First-principles data

[r2SCAN+D4] Bi16Se3 (R-3m): density ρ = 9.09 g/cm³, decomposition energy ΔEd (compound minus competing phases) = 13 meV/atom, DOS at EF = 0.14 per eV per atom
[r2SCAN+rVV10] GaAl4N5 (R3m): formation energy from the elements = -1.5 eV atom⁻¹
[r2SCAN+rVV10] indium titanate (Pnma): bulk modulus B = 188 GPa
[r2SCAN+rVV10] ScP (F-43m): formation energy from the elements = -1.1 eV atom⁻¹ [experimental value: ScP (Fm-3m): formation enthalpy = -343 kJ/mol (298 K, Knudsen effusion at 1767-2209 K)]
[r2SCAN+rVV10] SrBi2Se4 (Imma): density ρ = 6.29 g/cm³, decomposition energy ΔEd (compound minus competing phases) = 63 meV/atom, cohesive energy of the solid = 3.49 eV atom⁻¹
[r²SCAN] Sc3Hf2B4N3 (P3m1): mean atomic volume = 11 A^3/atom
[r2SCAN0] SrY2F8 (C2/m) (remark: without LO-TO splitting): ω_max(Γ) = 468 cm^-1
[r²SCAN] HfTaBi (P4/nmm): elastic shear modulus = 17 GPa, Young's modulus = 44 GPa
[r²SCAN] Hf7Sn4C5 (P-3m1), ISPIN = 1: mean atomic volume = 17 A^3/atom
[HSE06+D3] Mg2ScAl5Te5S6 (R-3m): formation energy from the elements = -1.1 eV atom⁻¹
[r2SCAN+rVV10] LiGeSi2As3 (Pnma): formation energy from the elements = -0.2 eV atom⁻¹
[r²SCAN] Pt4Cu2ZnAl (P4/mmm): elastic shear modulus = 77 GPa, Young's modulus = 207 GPa
[r²SCAN] AgTa3V2O13 (R-3c): magnetization M = 0.0 μ_B/atom
[LDA] Ag14Sb12O37 (R3): magnetization M = 0.0 μ_B/atom
[a learned potential, on slabs that it relaxed and DFT didn't] zinc antimonite (Pbcm): area-weighted surface energy of the Wulff shape (MLIP-relaxed slabs, no DFT relaxation) = 0.37 J/m^2, Wulff area fraction of the main facet family from slabs relaxed with a machine-learning potential but not with DFT = 46 %, flatness of the equilibrium crystal shape from slabs relaxed with a machine-learning potential rather than DFT = 1.13, Wulff shape elongation (MLIP-relaxed slabs, no DFT relaxation) = 2.65, equilibrium morphology sphericity (slabs optimised by ML potential, not by DFT) = 0.74
[r²SCAN] ThMo6Te8 (R-3): bulk modulus B = 70 GPa
[HSE06] TlBa2RhNb2O9 (P-3m1): calculated Eg^dir = 2.89 eV
[r2SCAN+rVV10] NaSr4Ni4PtCu2 (P-3m1): density ρ = 5.18 g/cm³, decomposition energy ΔEd (compound minus competing phases) = 84 meV/atom, cohesive energy of the solid = 3.68 eV atom⁻¹, DOS at EF = 0.61 per eV per atom
[r2SCAN+rVV10] SrPdS2 (I41/amd): mean atomic volume = 21 A^3/atom
[r2SCAN+rVV10] scandium chromate (R-3): density ρ = 2.63 g/cm³, decomposition energy ΔEd (compound minus competing phases) = -71 meV/atom, cohesive energy of the solid = 5.59 eV atom⁻¹
[HSE06] CuAu-ordered Ga0.5Al0.5N (P-4m2): formation energy from the elements = -1.0 eV atom⁻¹
[r2SCAN+rVV10] ordered Nd2Te0.5Se2.5 (P21/m): formation energy from the elements = -2.1 eV atom⁻¹
[HSEsol] InGa2N3 (Cmc21): formation energy from the elements = -0.4 eV atom⁻¹
[r2SCAN+rVV10] RbLi4AsI2 (P4/mmm): formation energy from the elements = -1.2 eV atom⁻¹
[r²SCAN] Sc2HfN3 (P4/nmm), (111) surface: work function = 2.3 eV
[GW (G0W0@r2SCAN)] Cd15SnGe16N32 (P1), start: r²SCAN: calculated bandgap energy = 0.7 eV
[r²SCAN] SrLaTiN3 (C2/c): formation energy from the elements = -1.6 eV atom⁻¹
[r²SCAN] SnTaWO7 (P21/m): mean atomic volume = 13 A^3/atom
[r2SCAN+rVV10] TlAgMg3Te5 (P1): bulk modulus B = 39 GPa
[r²SCAN] Ta3Si (P42/n): elastic shear modulus = 96 GPa, Young's modulus = 252 GPa
[r2SCAN+rVV10] Cs2Hf4Ta2N9 (C2/m): density ρ = 9.29 g/cm³, decomposition energy ΔEd (compound minus competing phases) = 93 meV/atom, cohesive energy of the solid = 6.68 eV atom⁻¹, DOS at EF = 0.27 per eV per atom
[r²SCAN] ErZnAl (P63mc): mean atomic volume = 20 A^3/atom